First-principles data

We ran r2SCAN+rVV10 on K2CuP2O7 in P-421m and found that its ρ$_{calc}$ is 2.99 g/cm3, its energy relative to competing phases is -2 meV/atom and its atomisation energy per atom is 4.98 eV per atom.

When Li$_2$PtSi$_3$ in P6$_3$/mmc is calculated with r2SCAN, the heat of formation is -0.53 eV per atom.

Experiment gives CrF3 (R-3c) a density of 3.8 g/cm³ (288 to 298 K). We ran HSE06 on CrF3 in R-3c and found that its calculated direct gap E$_g$^dir is 5.21 eV and its ρ$_{calc}$ is 3.62 g/cm3.

We ran PBE on ZrPtGa in P$\bar{6}$2c and found that its heat of formation is -0.99 eV per atom.

When CrRuAs in Pnma is calculated with r2SCAN, the ρ$_{calc}$ is 8.50 g/cm3, the atomisation energy per atom is 4.52 eV per atom and the DOS at E$_F$ is 0.033 per eV per atom.

We ran r2SCAN on BaPdTe in P63/mmc and found that its mean atomic volume is 29.4 Å³ per atom.

As measured, TlInS2 (P63/mmc) has a volume of 23.63 Å³/atom (diffraction). We ran r2SCANh on TlInS$_2$ in I$\bar{4}$2d and found that its mean atomic volume is 28.5 Å³ per atom.

We ran r2SCAN on PdAu$_3$Sb$_2$ in R$\bar{3}$m and found that its bulk elastic modulus is 63 GPa.